Calculated properties

CsAuS in Cmcm, (010) surface, 8.4 Å film by MS2 => VBM depth below vacuum 3.96 eV
triclinic Pb7S5Se2 in P-1, #2, (100) face, slab thickness = 8.2 Å by SG4 => VBM depth below vacuum 4.59 eV
double perovskite MgLa2PtO6, (010) face, slab thickness = 5.6 Å by EV93 => VBM depth below vacuum 4.58 eV
Sc4TiN4 in I4/m, (100) surface, 3.5 Å film by HISS => VBM depth below vacuum 2.46 eV
orthorhombic WMoS4 in Cmm2, #35, nanosheet, 4L by BEEF-vdW => VBM depth below vacuum 5.59 eV
tetragonal magnesium germanium nitride in I-42d, #122, (110) face, slab thickness = 6.6 Å by rMS-RPBEl => VBM depth below vacuum 5.12 eV
monoclinic Cs2Zn2STe2 in C2/m, #12, (110) face, slab thickness = 4.1 Å by DFT-PBEsol => VBM depth below vacuum 4.23 eV
monoclinic CsTlF2 in C2/m, #12, (001) face, slab thickness = 10.8 Å by mTASK => VBM depth below vacuum 5.45 eV
zinc telluride, (110) face, slab thickness = 8.6 Å by optB86b-vdW => VBM depth below vacuum 5.32 eV; vs experiment: ionisation energy = 5.76 eV ((110) face)
CuB2C8N8, neutral C vacancy (site 1 of 3) in a sheet, 19-atom cell by DFT-r2SCAN (remark: doubtful) => VBM depth below vacuum 7.93 eV
monoclinic RbKSb2S4 in C2, #5, (100) face, slab thickness = 15.2 Å by r2SCAN+D3(BJ) => VBM depth below vacuum 4.53 eV
rhombohedral Zn5SSe3Te in R3m, #160, (11-20) face, slab thickness = 8.0 Å by HSE12 => VBM depth below vacuum 6.29 eV
tetragonal MgZn2Te3 in I-4m2, #119, (100) face, slab thickness = 10.9 Å by HISS => VBM depth below vacuum 6.16 eV
KCN in Pmmn, (001) surface, 5.3 Å film by DFT-r2SCAN => VBM depth below vacuum 6.64 eV
rhombohedral Sc6ReO12 in R-3, #148, (11-20) face, slab thickness = 9.2 Å by DFT-HSE06 => VBM depth below vacuum 3.71 eV
monoclinic ZnPSeS2 in C2/m, #12, nanosheet, 2L by DFT (LDA) => VBM depth below vacuum 5.99 eV
orthorhombic Ge3Si in Pmc2_1, #26, (010) face, slab thickness 6.9 Å, H-passivated by DFT-PBEsol => VBM depth below vacuum 4.48 eV
trigonal CdHgSSe in P3m1, #156, (11-20) face, slab thickness = 10.6 Å by DFT-PBEsol => VBM depth below vacuum 5.58 eV
orthorhombic InAl2AsSb2 in Imm2, #44, (010) face, slab thickness = 12.9 Å by HISS => VBM depth below vacuum 5.56 eV
monoclinic K2PbSeTe in P2_1/m, #11, (010) face, slab thickness = 6.8 Å by DFT-PBEsol => VBM depth below vacuum 3.94 eV
monoclinic RhPoAt in C2/m, #12, nanosheet, 3L by HSE06+D3(BJ) => VBM depth below vacuum 4.63 eV
monoclinic CaP4 in P2_1/c, #14, (010) face, slab thickness = 5.2 Å by vdW-DF3-opt2 => VBM depth below vacuum 5.29 eV
monoclinic Na3VBr6 in C2, #5, (100) face, slab thickness = 13.4 Å by DFT-HSE06 (remark: doubtful: this k-mesh is coarse for a metal) => VBM depth below vacuum 7.10 eV
monoclinic ZrSn3S7Se in Pm, #6, nanosheet, 1L nanosheet by HISS => VBM depth below vacuum 7.17 eV
TbAgTe2 in P-421m, (100) surface, 3.5 Å film by DFT-r2SCAN (remark: not the ground state) => VBM depth below vacuum 5.22 eV
orthorhombic KSnH in Ama2, #40, (100) face, slab thickness = 7.0 Å by DFT-PBEsol => VBM depth below vacuum 2.59 eV
CsHgBiF6 in P312, (11-20) surface, 9.4 Å film by HSE12+SOC => VBM depth below vacuum 7.64 eV
LiSnBr3, nanosheet by DFT-PBEsol => VBM depth below vacuum 6.32 eV
Sr2Zn3O5, slab model of the (010) surface, film thickness ~8 Å, plane indexed on the ordered lattice, Hg replacing the outermost Zn atoms by DFT-HSE06 => VBM depth below vacuum 5.14 eV
Sb2SSeTe, nanosheet by DFT (LDA) (remark: doubtful) => VBM depth below vacuum 5.60 eV
2H-vanadium(IV) selenide in P6_3/mmc, #194, nanosheet, 2L by HSE06+D3(BJ) => VBM depth below vacuum 5.97 eV
tetragonal Sc4Ga2O in I4/mmm, #139, (100) face, slab thickness = 4.2 Å by DFT-HSE06 (remark: doubtful: this k-mesh is coarse for a metal) => VBM depth below vacuum 3.05 eV